Simulation summary

- tin(IV) fluoride (#139), pressure: 2 GPa: PET-MAD-S 1.6+D3(BJ) (machine-learned potential) volume 12.4 Å³ per atom [experiment: SnF4 (I4/mmm) at ambient pressure: volume = 13.01 Å³/atom (diffraction)]
- K1 La1 O4 Ti1 (#129): PET-OMat-S (machine-learned potential) volume 14.6 Å³ per atom [experiment: volume = 14.20 Å³/atom (298 K, diffraction)]
- Bi1 Li6 Sb1 (#166), (0001) in-plane biaxial strain of -0.5%: DFT-PBE volume 18.3 Å³ per atom
- Ba2 O6 Pb1 Ti1 (#38): SevenNet-0 (machine-learned potential) volume 15.3 Å³ per atom
- Li2 Nb1 Se6 Ta1 (#146): MACE-MPA-0 (machine-learned potential) volume 23.1 Å³ per atom
- As2 Ga1 In1 (#156), (0001) in-plane biaxial strain of -1%: DFT-PBE volume 26.3 Å³ per atom
- Ta2Zr2C3Si (R3m): PET-OMAD-S (machine-learned potential) volume 13.3 Å³ per atom
- Bi2 K1 Li1 O6 (#155), pressure: 6 GPa: PET-OMAD-S (machine-learned potential) volume 12.8 Å³ per atom
- Sr2TiSnO6 (I4/m): DFT-PBEsol volume 12.5 Å³ per atom
- La1 Zn2 (#74), (001) in-plane biaxial strain of +1.6%: DFT-PBEsol volume 21.3 Å³ per atom [experiment: unstrained La1 Zn2 (Imma): volume = 23.00 Å³/atom (diffraction)]
- Ga3 In1 O6 (#8), uniaxial strain ∥ [100]: -1%: PET-OMat-S+D3(BJ) (machine-learned potential) volume 11.6 Å³ per atom
- Al2 Ga1 In1 N6 Sc2 (#5), C2 chemical order, 57% hetero-pairs: PET-OMat-S (machine-learned potential) volume 10.5 Å³ per atom
- C1 N1 Nb1 Ta1 (#156): PET-MAD-S 1.6 (machine-learned potential) volume 13.6 Å³ per atom
- Co2 In1 Sc1 Zr1 (#65), pressure: 5 GPa: DFT (LDA) volume 15.3 Å³ per atom
- C4 Ge1 Sn5 (#160), pressure: 5 GPa: AM05 volume 17.5 Å³ per atom
- Al3 Ir1 Rh2 (#65): PET-OMAD-S (machine-learned potential) volume 13.2 Å³ per atom